{"compound": "In2GaAlP4", "space_group": "P-4m2", "system": "Cd substituting for Al, 1 in 4", "measured": "undoped Al0.25Ga0.25In0.5P (alloy, F-43m): band gap = 2.25 eV (disordered alloy, at direct-indirect crossover composition)", "method": "DFT (PBEsol)", "calculated largest gap near EF [eV]": 1.096, "calculated energy of the lowest unoccupied state relative to the highest occupied state [eV]": 0.000}
{"compound": "ordered Ga0.5Al0.5N", "space_group": "#156", "system": "In incorporated on the Ga sublattice (In_Ga), site fraction 1/9", "method": "PBE0@PBE", "calculated largest gap near EF [eV]": 4.341, "calculated energy of the lowest unoccupied state relative to the highest occupied state [eV]": 4.341}
{"compound": "MgCd3Zn2O6", "space_group": "P3m1", "system": "neutral Zn-on-Cd antisite (site 3 of 3), 48-atom cell", "method": "HSEsol", "calculated largest gap near EF [eV]": 1.454, "calculated energy of the lowest unoccupied state relative to the highest occupied state [eV]": 1.454}
{"compound": "stishovite (SiO2)", "space_group": "P42/mnm", "system": "neutral Si vacancy, 24-atom cell", "measured": "undoped SiO2 (P42/mnm): optical gap = 8.75 eV (single crystal, 290 K, optical absorption threshold)", "method": "DFT-LDA", "remark": "doubtful: the moment doesn't fit the electron count, so bands are partly filled on this k-mesh", "calculated largest gap near EF [eV]": 5.202, "calculated energy of the lowest unoccupied state relative to the highest occupied state [eV]": 0.000}
{"compound": "Be3ZnO4", "space_group": "#121", "system": "biaxially strained by +0.5% in the (001) plane", "method": "r2SCAN meta-GGA", "calculated largest gap near EF [eV]": 5.119, "calculated energy of the lowest unoccupied state relative to the highest occupied state [eV]": 5.119}
{"compound": "ordered AlTe0.25Se0.25S0.5", "space_group": "#156", "method": "HSE06 hybrid DFT", "calculated largest gap near EF [eV]": 1.054, "calculated energy of the lowest unoccupied state relative to the highest occupied state [eV]": 1.054}
{"compound": "ordered Ge1.5Si1.5N4", "space_group": "#174", "system": "neutral N-site vacancy (V_N) (next to 3 Si), periodic cell with 28 atoms", "method": "DFT (PBE)", "calculated largest gap near EF [eV]": 1.996, "calculated energy of the lowest unoccupied state relative to the highest occupied state [eV]": 0.000}
{"compound": "ordered Li3OCl0.5Br0.5", "space_group": "#123", "system": "neutral Cl-on-Br antisite (Cl_Br), periodic cell with 40 atoms", "method": "HSE06@PBE", "calculated largest gap near EF [eV]": 6.176, "calculated energy of the lowest unoccupied state relative to the highest occupied state [eV]": 6.176}
{"compound": "ordered AlP0.75As0.25", "space_group": "#38", "method": "HSE06@PBE", "calculated largest gap near EF [eV]": 2.051, "calculated energy of the lowest unoccupied state relative to the highest occupied state [eV]": 2.051}
{"compound": "K6Si2O7", "space_group": "#14", "system": "neutral K-site vacancy (V_K) (site 2 of 3), periodic cell with 30 atoms", "method": "DFT-LDA", "calculated largest gap near EF [eV]": 3.598, "calculated energy of the lowest unoccupied state relative to the highest occupied state [eV]": 0.000}
{"compound": "Mg2HgS2Se", "space_group": "P3m1", "system": "neutral Cu interstitial, 24-atom cell", "method": "DFT (PBEsol)", "calculated largest gap near EF [eV]": 0.234, "calculated energy of the lowest unoccupied state relative to the highest occupied state [eV]": 0.000}
{"compound": "ordered In0.4Al0.6As", "space_group": "#8", "system": "neutral As-on-Al antisite (As_Al) (site 3 of 3), periodic cell with 30 atoms", "method": "PBE0@PBE", "calculated largest gap near EF [eV]": 1.450, "calculated energy of the lowest unoccupied state relative to the highest occupied state [eV]": 1.450}
{"compound": "ordered Ga0.4Al0.6Sb", "space_group": "#8", "system": "Ge incorporated on the Ga sublattice (Ge_Ga) (site 1 of 2), site fraction 1/6", "method": "LAK", "calculated largest gap near EF [eV]": 0.494, "calculated energy of the lowest unoccupied state relative to the highest occupied state [eV]": 0.000}
{"compound": "sodium ferrite", "space_group": "#92", "system": "neutral Fe-site vacancy (V_Fe), periodic cell with 32 atoms", "method": "r2SCAN meta-GGA", "calculated largest gap near EF [eV]": 1.203, "calculated energy of the lowest unoccupied state relative to the highest occupied state [eV]": 0.000}
{"compound": "InSc2N3", "space_group": "#156", "method": "HSE06 hybrid DFT", "calculated largest gap near EF [eV]": 2.859, "calculated energy of the lowest unoccupied state relative to the highest occupied state [eV]": 2.859}
{"compound": "manganese sulfide", "space_group": "#119", "method": "DFT-LDA", "calculated largest gap near EF [eV]": 0.998, "calculated energy of the lowest unoccupied state relative to the highest occupied state [eV]": 0.998}